Simulation summary

We ran vdW-DF2 on orthorhombic MnCoNi4 (Pmm2, orthorhombic) (pressure: 5 GPa) and found that its volume is 11.6 A^3/atom.
When Ti2Sn3S4Se6 (P3m1) (on the lattice of Hf2Sn3S4Se6) is calculated with r2SCAN+D3(BJ), the average nearest-neighbor distance is 2.608 Å and the Ti-site bond length averaged over the 6 nearest neighbours is 2.548 Å.
We ran Tersoff (force field) on wurtzite SiC (shear strain of +2.4% between the [11-20] and [1-100] directions) (remark: without LO-TO splitting) and found that its top zone-centre optical mode is 1009 1/cm. Experimentally, unstrained SiC (3C (zinc blende), F-43m) has a highest zone-centre phonon of 797.5 cm⁻¹ (292 K, FTIR reflectance).
We ran DFT (r2SCAN) on trigonal Cd3Cu3S2Se4 (P-3m1, trigonal) (remark: doubtful) and found that its DOS near EF (about ±0.4 eV) is 0.355 states/eV per atom.
We ran DFT-PBEsol on monoclinic CoV2O6 (C2/m, monoclinic) and found that its volume is 12.5 A^3/atom. Measurements on CoV2O6 (C2) find a volume of 11.12 Å³/atom (diffraction).
When Ta2MoN3 (R32) is calculated with DFT (r2SCAN), the E_form is -1.03 eV per atom.
We ran BLYP on orthorhombic ordered GaP0.8Sb0.2 (Imm2, orthorhombic) and found that its E_form is -0.37 eV per atom.
We ran DFT (r2SCAN) on monoclinic Cu2CdSnTeS3 (Cm, monoclinic) and found that its ρ_calc is 5.199 g/cm^3, its average nearest-neighbor distance is 2.395 Å, its lattice parameter a is 8.129 Å, its b-axis length is 8.112 Å, its lattice parameter c is 6.899 Å and its ∠(a, c) of the conventional cell is 125.2 deg.
We ran DFT-PBEsol on orthorhombic CaYC4 (Cmmm, orthorhombic) and found that its DOS near EF (about ±0.2 eV) is 0.151 states/eV per atom.
When orthorhombic EuPd2Pt2Ag (Imm2, orthorhombic) is calculated with DFT-PBEsol, the DOS near EF (about ±0.2 eV) is 2.165 states/eV per atom, the spin polarisation in the vicinity of the Fermi level is 66.26 %, the Voigt–Reuss–Hill shear modulus is 63.62 GPa, the VRH-averaged elastic modulus E is 167.7 GPa, the maximum local spin moment is 6.574 Bohr magnetons and the VRH Poisson's ratio is 0.318.
We ran r2SCAN+D4+SOC on monoclinic Au3PSSe3 (Cm, monoclinic) and found that its E_form is 0.03 eV per atom.
We ran MEAM (force field) on Si5C (I-4m2) (+0.75% biaxial strain in the (001) plane) and found that its volume is 16.9 A^3/atom.
When CuC4N2H4Cl2 (C2/m) (at 1.5 GPa) is calculated with rVV10, the volume is 10.9 A^3/atom. Experiment gives CuC4N2H4Cl2 (C2/m) at ambient pressure a volume of 11.66 Å³/atom (293 K, diffraction).
When monoclinic AsSI (C2/m, monoclinic) (in the SbSI lattice) is calculated with r2SCAN+D3(BJ), the calculated Eg is 1.39 eV.
When LiBC4As4 (P-43m) is calculated with r2SCAN+D3(BJ)-ATM, the direction-averaged hole mass mh (harmonic mean) is 2.186 m_e.
We ran PET-MAD-S 1.6 (machine-learned potential) on Zn5SSe4 (I-4m2) and found that its Voigt–Reuss–Hill shear modulus is 30.81 GPa, its VRH-averaged elastic modulus E is 79.55 GPa, its elastic stiffness coefficient c11 is 111.6 GPa, its elastic stiffness coefficient c12 is 28.27 GPa, its elastic stiffness coefficient c13 is 50.31 GPa and its elastic stiffness coefficient c33 is 89.20 GPa.
When rhombohedral Hf2TiN2 (R-3m, rhombohedral) (shear strain of +1.12% between the [0001] and [1-100] directions) is calculated with HSE03+SOC, the calculated Eg is 0.00 eV.
When tetragonal MgHf2Au3 (P4/mmm, tetragonal) (pressure: 2.5 GPa) is calculated with DFT (r2SCAN), the lowest zone-centre optic mode frequency (negative when imaginary) is 53.49 1/cm.
When orthorhombic PdCu3 (Cmcm, orthorhombic) is calculated with DFT-PBEsol, the volume is 12.3 A^3/atom. Measurements on PdCu3 (P4/mmm) find a volume of 12.50 Å³/atom (diffraction).
When monoclinic GaAlNSb (Cc, monoclinic) is calculated with DFT (r2SCAN), the E_form is -0.36 eV per atom.
We ran EAM (force field) on tetragonal NiAu4Cu2 (I4/mmm, tetragonal) and found that its Voigt–Reuss–Hill shear modulus is 30.50 GPa, its VRH-averaged elastic modulus E is 84.36 GPa, its elastic stiffness coefficient c11 is 173.1 GPa, its elastic stiffness coefficient c12 is 101.9 GPa, its elastic stiffness coefficient c13 is 114.7 GPa and its elastic stiffness coefficient c33 is 115.5 GPa.
We ran MACE-MPA-0 (machine-learned potential) on Ta4Cr3 (I4/mmm) (remark: without LO-TO splitting) and found that its top zone-centre optical mode is 262 1/cm.
We ran DFT (r2SCAN) on tetragonal ordered LiI0.25Cl0.25Br0.5 (I-4, tetragonal) (remark: doubtful) and found that its direction-averaged hole mass mh (harmonic mean) is 1.884 m_e.
We ran DFT (r2SCAN) on orthorhombic Rb2TlAsO4 (Imm2, orthorhombic) and found that its ρ_calc is 5.269 g/cm^3, its average nearest-neighbor distance is 2.055 Å, its lattice parameter a is 5.988 Å, its b-axis length is 8.464 Å, its lattice parameter c is 6.396 Å and its As-site bond length averaged over the 4 nearest neighbours is 1.699 Å.
When trigonal ordered Mg0.5Zn0.5MoN2 (P-3m1, trigonal) is calculated with DFT-PBEsol, the electron effective mass m* is 0.68 m_e.
When NbRh3Ge2 (P4/mmm) is calculated with LAK, the calculated Eg is 0.00 eV.
We ran DFT (r2SCAN) on tetragonal Rb2CaMgAs2 (P-4m2, tetragonal) (in the Rb2CaMgSb2 lattice) (remark: doubtful) and found that its total (electronic + ionic) dielectric constant is 16.6.
We ran hybrid DFT (HSE06) on tetragonal Zr2GaBi3 (P-4m2, tetragonal) and found that its E_form is -0.42 eV per atom.
We ran PET-MAD-S 1.6 (machine-learned potential) on tetragonal CuNb2Sb3 (P-4m2, tetragonal) (uniaxial strain ∥ [001]: -0.75%) and found that its lowest zone-centre optic mode frequency (negative when imaginary) is 88.69 1/cm.
When rhombohedral Al5P3NSb (R3m, rhombohedral) is calculated with DFT (LDA), the DOS near EF (about ±0.2 eV) is 0.091 states/eV per atom.
When monoclinic SbSCl (C2/m, monoclinic) is calculated with r2SCAN+D3(BJ), the ρ_calc is 4.103 g/cm^3, the average nearest-neighbor distance is 2.587 Å, the lattice parameter a is 11.82 Å, the b-axis length is 3.875 Å, the lattice parameter c is 8.334 Å and the ∠(a, c) of the conventional cell is 126.6 deg.
We ran DFT-PBEsol on cubic Pd2AuSn (Fm-3m, cubic) and found that its E_form is -0.41 eV per atom.